Calculations on AgBGeO4 (space group I-4, no. 82) with SCAN yield an onset of strong absorption (10 per μm) of 5.011 eV, a reflectance at 589 nm of 8.955 %, a refractive index at 589 nm of 1.854, an extinction coefficient at 589 nm of 0.000, a refractive index at 193 nm of 1.945 and an extinction coefficient at 193 nm of 0.380.

With GW (G0W0@HSE06), we obtain for chalcopyrite silver indium selenide (space group I-42d, no. 122) (uniaxial strain ∥ [001]: +0.8%) an onset of strong absorption (10 per μm) of 2.288 eV, a reflectance at 589 nm of 24.07 %, a refractive index at 589 nm of 2.870, an extinction coefficient at 589 nm of 0.379, a refractive index at 193 nm of 2.272 and an extinction coefficient at 193 nm of 1.468. As measured, unstrained AgInSe2 (chalcopyrite, I-42d) has a refractive index of 2.62 (at 10600 nm).

Calculations on the calcium magnesium germanide CaMgGe (space group P-62m, no. 189) (uniaxially strained by +2.4% along [0001], zero transverse strain) with r²SCAN yield an onset of strong absorption (10 per μm) of 1.528 eV, a reflectance at 589 nm of 57.94 %, a refractive index at 589 nm of 4.684, an extinction coefficient at 589 nm of 3.499, a refractive index at 193 nm of 0.827 and an extinction coefficient at 193 nm of 1.895.

Calculations on HIrS2 (space group Pmn21) with revPBE0 yield an onset of strong absorption (10 per μm) of 2.732 eV, a refractive index at 193 nm of 1.972 and an extinction coefficient at 193 nm of 1.505.

With HSE, we obtain for barium zincate (BaZnO2) (space group P4/nmm, no. 129) an onset of strong absorption (10 per μm) of 4.877 eV, a reflectance at 589 nm of 11.17 %, a refractive index at 589 nm of 2.004, an extinction coefficient at 589 nm of 0.000, a refractive index at 193 nm of 2.456 and an extinction coefficient at 193 nm of 0.461.

Calculations on the strontium zinc fluoride Sr2ZnF6 (space group I4/mmm, no. 139) with GGA-PBEsol yield an onset of strong absorption (10 per μm) of 6.032 eV, a reflectance at 589 nm of 5.377 %, a refractive index at 589 nm of 1.604, an extinction coefficient at 589 nm of 0.000, a refractive index at 193 nm of 1.834 and an extinction coefficient at 193 nm of 0.163.

Calculations on germanium diselenide (GeSe2) (space group P41212, no. 92) ([100]–[001] shear strain: +3%) with r²SCAN yield an onset of strong absorption (10 per μm) of 2.117 eV, a reflectance at 589 nm of 34.26 %, a refractive index at 589 nm of 3.771, an extinction coefficient at 589 nm of 0.427, a refractive index at 193 nm of 2.003 and an extinction coefficient at 193 nm of 1.798. As measured, unstrained GeSe2 (phase not stated) has a refractive index of 2.83 (at 589 nm, middle principal value).

Calculations on the magnesium gallium telluride MgGa2Te4 (space group P-42m, no. 111) with HSEsol yield an onset of strong absorption (10 per μm) of 2.427 eV, a reflectance at 589 nm of 27.90 %, a refractive index at 589 nm of 3.210, an extinction coefficient at 589 nm of 0.293, a refractive index at 193 nm of 1.857 and an extinction coefficient at 193 nm of 2.430.

With r²SCAN, we obtain for Hf4ZrTiN4O6 (space group Cm, no. 8) (pressurized to 2 GPa) an onset of strong absorption (10 per μm) of 2.957 eV, a reflectance at 589 nm of 18.80 %, a refractive index at 589 nm of 2.531, an extinction coefficient at 589 nm of 0.000, a refractive index at 193 nm of 2.466 and an extinction coefficient at 193 nm of 1.055.

With GW (G0W0@r2SCAN), we obtain for Cd3S2Se (space group P63mc, no. 186) (pressurized to 2 GPa) an onset of strong absorption (10 per μm) of 3.564 eV, a reflectance at 589 nm of 19.36 %, a refractive index at 589 nm of 2.569, an extinction coefficient at 589 nm of 0.076, a refractive index at 193 nm of 2.421 and an extinction coefficient at 193 nm of 1.300.

With r²SCAN, we obtain for K2SBr3Cl3 (space group Fmm2, no. 42) an onset of strong absorption (10 per μm) of 2.216 eV, a reflectance at 589 nm of 27.96 %, a refractive index at 589 nm of 3.236, an extinction coefficient at 589 nm of 0.149, a refractive index at 193 nm of 1.458 and an extinction coefficient at 193 nm of 0.039.

Calculations on Ag2HgSiS4 (space group Pmn21) (-3% biaxial strain in the (001) plane) with GGA-PBEsol yield an onset of strong absorption (10 per μm) of 2.149 eV, a reflectance at 589 nm of 28.56 %, a refractive index at 589 nm of 3.230, an extinction coefficient at 589 nm of 0.439, a refractive index at 193 nm of 2.015 and an extinction coefficient at 193 nm of 1.714.

With r2SCAN+rVV10, we obtain for cubic PbTiO3 (space group Pm-3m) an onset of strong absorption (10 per μm) of 3.017 eV, a reflectance at 589 nm of 24.95 %, a refractive index at 589 nm of 2.996, an extinction coefficient at 589 nm of 0.002, a refractive index at 193 nm of 2.227 and an extinction coefficient at 193 nm of 1.636. Experiment gives PbTiO3 (tetragonal, P4mm) a refractive index of 2.75 (at 589 nm).

Calculations on HfGeO4 (space group Cmmm) (-3.6% biaxial strain in the (100) plane, other dimensions held) with HSE yield an onset of strong absorption (10 per μm) of 6.922 eV, a reflectance at 589 nm of 10.21 %, a refractive index at 589 nm of 1.939, an extinction coefficient at 589 nm of 0.000, a refractive index at 193 nm of 2.250 and an extinction coefficient at 193 nm of 0.112.

Calculations on the lithium calcium silver chloride LiCa2AgCl6 (space group R3, no. 146) (pressurized to 1 GPa) with r²SCAN yield an onset of strong absorption (10 per μm) of 5.662 eV, a reflectance at 589 nm of 8.315 %, a refractive index at 589 nm of 1.810, an extinction coefficient at 589 nm of 0.000, a refractive index at 193 nm of 2.191 and an extinction coefficient at 193 nm of 0.255.

Calculations on Cs2AlGaC4O12 (space group P-1, no. 2) (uniaxially strained by +2% along [100], zero transverse strain) with mBJ yield an onset of strong absorption (10 per μm) of 7.284 eV, a reflectance at 589 nm of 4.615 %, a refractive index at 589 nm of 1.547, an extinction coefficient at 589 nm of 0.000, a refractive index at 193 nm of 1.746 and an extinction coefficient at 193 nm of 0.004.

Calculations on the nickel selenide Ni2Se3 (space group Cmcm, no. 63) with r2SCAN+rVV10 yield an onset of strong absorption (10 per μm) of 0.862 eV, a reflectance at 589 nm of 43.52 %, a refractive index at 589 nm of 3.583, an extinction coefficient at 589 nm of 2.091, a refractive index at 193 nm of 1.623 and an extinction coefficient at 193 nm of 1.338.

Calculations on SnPbMg2Se2Te2 (space group P3m1, no. 156) (under biaxial strain of -3% in the (0001) plane, other dimensions fixed) with GGA-PBEsol yield an onset of strong absorption (10 per μm) of 1.965 eV, a reflectance at 589 nm of 39.57 %, a refractive index at 589 nm of 4.274, an extinction coefficient at 589 nm of 0.689, a refractive index at 193 nm of 1.338 and an extinction coefficient at 193 nm of 2.018.

Calculations on the lanthanum aluminum gallium oxide La2AlGaO6 (space group R-3, no. 148) with HSE yield an onset of strong absorption (10 per μm) of 6.981 eV, a reflectance at 589 nm of 11.16 %, a refractive index at 589 nm of 2.003, an extinction coefficient at 589 nm of 0.000, a refractive index at 193 nm of 2.475 and an extinction coefficient at 193 nm of 0.029.

Calculations on MoSi2 (space group P6422) (on the lattice of TaSi2) with r²SCAN yield an onset of strong absorption (10 per μm) of 1.096 eV, a reflectance at 589 nm of 53.72 %, a refractive index at 589 nm of 4.924, an extinction coefficient at 589 nm of 2.733, a refractive index at 193 nm of 2.270 and an extinction coefficient at 193 nm of 3.718. When unstrained MoSi2 (C11b, I4/mmm) is measured, the refractive index is 4.744 (single crystal, at 619.9 nm, in the basal plane, ellipsometry).

With r²SCAN, we obtain for Cs5AuO2Te (space group P4/mmm, no. 123) (uniaxial strain ∥ [001]: +1.5%) an onset of strong absorption (10 per μm) of 2.732 eV, a reflectance at 589 nm of 12.73 %, a refractive index at 589 nm of 2.109, an extinction coefficient at 589 nm of 0.023, a refractive index at 193 nm of 1.429 and an extinction coefficient at 193 nm of 0.946.

Calculations on FeSi-type RuGe (uniaxially strained by +1.5% along [001], zero transverse strain) with DFT-LDA yield an onset of strong absorption (10 per μm) of 0.301 eV, a reflectance at 589 nm of 54.67 %, a refractive index at 589 nm of 4.447, an extinction coefficient at 589 nm of 3.094, a refractive index at 193 nm of 2.412 and an extinction coefficient at 193 nm of 3.021.

With B1WC, we obtain for Cs5AuO2Se (space group P4/mmm, no. 123) an onset of strong absorption (10 per μm) of 3.698 eV, a reflectance at 589 nm of 9.562 %, a refractive index at 589 nm of 1.895, an extinction coefficient at 589 nm of 0.000, a refractive index at 193 nm of 1.736 and an extinction coefficient at 193 nm of 1.054.

Calculations on cobalt(III) chloride (CoCl3) (space group C2/m, no. 12) with AK13 yield an onset of strong absorption (10 per μm) of 1.961 eV, a reflectance at 589 nm of 24.69 %, a refractive index at 589 nm of 2.784, an extinction coefficient at 589 nm of 0.684, a refractive index at 193 nm of 0.090 and an extinction coefficient at 193 nm of 0.513.

With MN12-SX, we obtain for BiAsSb2S3Te3 (space group Pm, no. 6) (at the lattice parameters of ScBiSb2S3Te3) (remark: doubtful) an onset of strong absorption (10 per μm) of 1.393 eV.

Calculations on Ca4Al2Ge2AsP (space group Pm) with HSE yield an onset of strong absorption (10 per μm) of 1.960 eV, a reflectance at 589 nm of 38.98 %, a refractive index at 589 nm of 4.188, a refractive index at 193 nm of 1.237 and an extinction coefficient at 193 nm of 2.148.

Calculations on the scandium bismuth oxide ScBiO4 (space group Cmmm, no. 65) ((010) biaxial strain, ε = +0.5%) with GW (G0W0@HSE06) yield an onset of strong absorption (10 per μm) of 3.581 eV, a reflectance at 589 nm of 14.28 %, a refractive index at 589 nm of 2.215, an extinction coefficient at 589 nm of 0.000, a refractive index at 193 nm of 2.124 and an extinction coefficient at 193 nm of 0.470.

With B3PW91, we obtain for the barium yttrium copper telluride BaYCuTe3 (space group Cmcm, no. 63) an onset of strong absorption (10 per μm) of 3.234 eV, a reflectance at 589 nm of 24.68 %, a refractive index at 589 nm of 2.974, an extinction coefficient at 589 nm of 0.040, a refractive index at 193 nm of 2.278 and an extinction coefficient at 193 nm of 1.956.

With evGW0@r2SCAN, we obtain for the strontium calcium tin oxide SrCaSn2O6 (space group P4/mmm, no. 123) an onset of strong absorption (10 per μm) of 5.881 eV, a reflectance at 589 nm of 8.823 %, a refractive index at 589 nm of 1.845, an extinction coefficient at 589 nm of 0.000, a refractive index at 193 nm of 2.120 and an extinction coefficient at 193 nm of 0.186.

Calculations on normal spinel magnesium aluminate (uniaxial strain ∥ [111]: -0.75%) with GGA-PBEsol (remark: doubtful: the k-mesh, or the interpolation on it, may be too coarse) yield an onset of strong absorption (10 per μm) of 5.796 eV.

With HSE, we obtain for CuGa2PSe2 (space group I-4m2, no. 119) (at the lattice parameters of CuGa2AsSe2) an onset of strong absorption (10 per μm) of 2.267 eV, a reflectance at 589 nm of 28.45 %, a refractive index at 589 nm of 3.251, an extinction coefficient at 589 nm of 0.320, a refractive index at 193 nm of 2.396 and an extinction coefficient at 193 nm of 2.260.

With mTASK, we obtain for chalcopyrite cadmium tin arsenide ((110) biaxial strain, ε = -0.75%) an onset of strong absorption (10 per μm) of 1.877 eV, a reflectance at 589 nm of 35.24 %, a refractive index at 589 nm of 3.743, an extinction coefficient at 589 nm of 0.790, a refractive index at 193 nm of 1.766 and an extinction coefficient at 193 nm of 2.256. In experiments on unstrained CdSnAs2 (I-42d), the refractive index is 3.7 (experimental value quoted from a compilation).